DFT results

PBEsol run on ErCuGe (space group P63mc) finished: lattice constant a = 4.193 Å, lattice constant c = 7.184 Å, density = 9.211 g/cm³, mean distance to the nearest neighbour = 2.598 Å, shortest distance between two atoms = 2.440 Å; vs observed: c = 7.08 Å (polycrystal, 300 K, powder XRD)
HSE06 run on L12 PtNi3 (111) surface, film 4.2 angstroms in thickness (remark: doubtful: it includes the strain energy of another functional's geometry) finished: surface energy = 1.32 J/m2
HSE12 run on rhombohedral Cs4RbCuSb2 (10-10) surface (space group R-3m), film 9.1 angstroms in thickness finished: ionization energy = 1.53 eV
PBEsol run on Fe2CoPdNi2, (100) surface slab, about 11 Å thick, orientation given in the ordered crystal's axes, with manganese in place of the outermost nickel finished: net magnetic moment = 1.85 μB/atom